Calculations on monoclinic GdYIn2O6 [Cm] with GGA-PBE yield a volumetric mass density of 6.439 g/cm3, a mean nearest-neighbor separation of 2.166 Å, a unit cell dimension a of 12.35 Å, a b of 3.420 Å, a c lattice constant of 7.252 Å and a lattice parameter β (conventional cell) of 105.6 degrees.
With r²SCAN, we obtain for Ti4Ta2NbMoC8 [Pm] a volumetric mass density of 8.212 g/cm3, a mean nearest-neighbor separation of 2.185 Å, a unit cell dimension a of 5.383 Å, a b of 3.108 Å, a c lattice constant of 10.29 Å and a lattice parameter β (conventional cell) of 100.0 degrees.
With r²SCAN, we obtain for monoclinic HfZrTi2Nb2N6 [C2] a volumetric mass density of 8.182 g/cm3, a mean nearest-neighbor separation of 2.165 Å, a unit cell dimension a of 5.389 Å, a b of 9.416 Å, a c lattice constant of 5.386 Å and a lattice parameter β (conventional cell) of 109.4 degrees.
Calculations on PbGe3STe3 [Pm] with rev-vdW-DF2 yield a volumetric mass density of 6.291 g/cm3, a mean nearest-neighbor separation of 2.688 Å, a unit cell dimension a of 4.513 Å, a b of 4.147 Å, a lattice parameter β (conventional cell) of 90.55 degrees and an average Te nearest-neighbor distance of 2.784 Å.
With GGA-PBEsol, we obtain for tetragonal Co2Ni2AlIn3 [I4mm] a volumetric mass density of 8.985 g/cm3, a mean nearest-neighbor separation of 2.595 Å, a unit cell dimension a of 4.311 Å, a c lattice constant of 12.07 Å, a mean interatomic distance between indium and its 8 nearest neighbouring atoms of 2.648 Å and a mean interatomic distance between aluminum and its 8 nearest neighbouring atoms of 2.585 Å.
Calculations on monoclinic KAgSb2S4 [C2] with GGA-PBEsol yield a volumetric mass density of 4.147 g/cm3, a mean nearest-neighbor separation of 2.530 Å, a unit cell dimension a of 8.191 Å, a b of 8.989 Å, a c lattice constant of 6.772 Å and a lattice parameter β (conventional cell) of 123.6 degrees.
Calculations on tetragonal TeMoO6 [P4mm] with GGA-PBEsol yield a volumetric mass density of 4.854 g/cm3, a mean nearest-neighbor separation of 1.850 Å, a unit cell dimension a of 5.331 Å, a c lattice constant of 3.847 Å and a mean interatomic distance between tellurium and its 6 nearest neighbouring atoms of 1.907 Å.
With GGA-PBE, we obtain for trigonal La3AlGa2O9 [P-3m1] a volumetric mass density of 6.891 g/cm3, a mean nearest-neighbor separation of 2.086 Å, a unit cell dimension a of 5.486 Å, a c lattice constant of 6.721 Å, a mean interatomic distance between aluminum and its 6 nearest neighbouring atoms of 1.895 Å and a mean interatomic distance between gallium and its 6 nearest neighbouring atoms of 1.962 Å.
With r²SCAN, we obtain for hexagonal Zr2TiNb3 [P-6m2] a volumetric mass density of 7.259 g/cm3, a mean nearest-neighbor separation of 2.794 Å, a unit cell dimension a of 4.893 Å, a c lattice constant of 5.615 Å, a mean interatomic distance between titanium and its 11 nearest neighbouring atoms of 2.997 Å and a mean interatomic distance between niobium and its 11 nearest neighbouring atoms of 3.062 Å.
With r²SCAN+D3(BJ), we obtain for monoclinic TiBr2Cl2 [C2] a volumetric mass density of 3.423 g/cm3, a mean nearest-neighbor separation of 2.333 Å, a unit cell dimension a of 12.00 Å, a b of 7.379 Å, a c lattice constant of 6.109 Å and a lattice parameter β (conventional cell) of 92.09 degrees.
With GGA-PBEsol, we obtain for monoclinic KYSO [P2/m] a volumetric mass density of 3.392 g/cm3, a mean nearest-neighbor separation of 2.544 Å, a unit cell dimension a of 6.420 Å, a b of 3.705 Å, a c lattice constant of 7.568 Å and a lattice parameter β (conventional cell) of 106.8 degrees.
Calculations on orthorhombic Ca6N2AsP [Pmn21] with GGA-PBEsol yield a volumetric mass density of 3.018 g/cm3, a mean nearest-neighbor separation of 2.496 Å, a unit cell dimension a of 9.390 Å, a b of 6.645 Å, a c lattice constant of 6.603 Å and a mean interatomic distance between arsenic and its 12 nearest neighbouring atoms of 3.333 Å.
With LDA, we obtain for Hf4Zr2C3N3 [C2/m] a volumetric mass density of 11.49 g/cm3, a mean nearest-neighbor separation of 2.252 Å, a unit cell dimension a of 12.10 Å, a b of 3.175 Å, a c lattice constant of 7.694 Å and a lattice parameter β (conventional cell) of 107.6 degrees.
Experimentally, CsH2PO4 (P21/m) has a density of 3.2 g/cm³ (monoclinic) and a = 7.899, b = 6.325, c = 4.89 Å (200 K, experimental value quoted from Frazer et al., on the paper's own axes). With GGA-PBE, we obtain for monoclinic CsH2PO4 [P21/m] a volumetric mass density of 3.083 g/cm3, a mean nearest-neighbor separation of 1.486 Å, a unit cell dimension a of 4.975 Å, a b of 6.462 Å, a c lattice constant of 8.018 Å and a lattice parameter β (conventional cell) of 106.1 degrees.
As measured, ZnIn2Te4 (defect chalcopyrite, I-4) has a density of 5.83 g/cm³. Calculations on ZnIn2Te4 [I-42m] with r²SCAN yield a volumetric mass density of 5.541 g/cm3, a mean nearest-neighbor separation of 2.712 Å, a unit cell dimension a of 6.243 Å, a c lattice constant of 12.39 Å and a mean interatomic distance between tellurium and its 3 nearest neighbouring atoms of 2.768 Å.
Calculations on monoclinic In3Sb3SeS8 [Cm] with PBE+D3(BJ) yield a volumetric mass density of 4.980 g/cm3, a mean nearest-neighbor separation of 2.623 Å, a unit cell dimension a of 20.14 Å, a b of 3.844 Å, a c lattice constant of 10.10 Å and a lattice parameter β (conventional cell) of 117.0 degrees.
With GGA-PBE, we obtain for orthorhombic HfZrS4 [Cmmm] a volumetric mass density of 4.757 g/cm3, a mean nearest-neighbor separation of 2.525 Å, a unit cell dimension a of 8.644 Å, a b of 8.657 Å, a c lattice constant of 3.713 Å and a mean interatomic distance between sulfur and its 3 nearest neighbouring atoms of 2.555 Å.
Calculations on Pt12PdAu2 [C2/m] with GGA-PBE yield a volumetric mass density of 19.83 g/cm3, a mean nearest-neighbor separation of 2.799 Å, a unit cell dimension a of 4.862 Å, a b of 8.424 Å, a c lattice constant of 11.73 Å and a lattice parameter β (conventional cell) of 97.89 degrees.
With GGA-PBEsol, we obtain for tetragonal YTi2AlN4 [P-42m] a volumetric mass density of 4.337 g/cm3, a mean nearest-neighbor separation of 1.989 Å, a unit cell dimension a of 4.679 Å, a c lattice constant of 4.681 Å, a mean interatomic distance between yttrium and its 4 nearest neighbouring atoms of 2.212 Å and a mean interatomic distance between titanium and its 4 nearest neighbouring atoms of 1.986 Å.
With GGA-PBEsol, we obtain for orthorhombic Ti4TaNbRu6 [Amm2] a volumetric mass density of 10.16 g/cm3, a mean nearest-neighbor separation of 2.656 Å, a unit cell dimension a of 3.082 Å, a b of 6.153 Å, a c lattice constant of 18.46 Å and a mean interatomic distance between tantalum and its 8 nearest neighbouring atoms of 2.674 Å.
With GGA-PBE, we obtain for monoclinic Rb2Cd8As3P3 [P2/m] a volumetric mass density of 5.309 g/cm3, a mean nearest-neighbor separation of 2.766 Å, a unit cell dimension a of 7.778 Å, a b of 4.488 Å, a c lattice constant of 12.70 Å and a lattice parameter β (conventional cell) of 101.7 degrees.
Calculations on rhombohedral Na2MnTa3O8 [R3m] with GGA-PBEsol yield a volumetric mass density of 7.390 g/cm3, a mean nearest-neighbor separation of 2.047 Å, a unit cell dimension a of 6.033 Å, a c lattice constant of 16.50 Å and a mean interatomic distance between sodium and its 4 nearest neighbouring atoms of 2.261 Å.
Measurements on SiSe2 (phase not stated) find a density of 3.665 g/cm³. Calculations on orthorhombic SiSe2 [Fdd2] with GGA-PBE yield a volumetric mass density of 3.255 g/cm3, a mean nearest-neighbor separation of 2.307 Å, a unit cell dimension a of 11.27 Å, a b of 23.48 Å, a c lattice constant of 8.610 Å and a mean interatomic distance between silicon and its 4 nearest neighbouring atoms of 2.312 Å.
Calculations on orthorhombic Ti2NbRu3 [Cmmm] with GGA-PBEsol yield a volumetric mass density of 9.339 g/cm3, a mean nearest-neighbor separation of 2.656 Å, a unit cell dimension a of 6.152 Å, a b of 18.46 Å, a c lattice constant of 3.081 Å and a mean interatomic distance between niobium and its 8 nearest neighbouring atoms of 2.679 Å.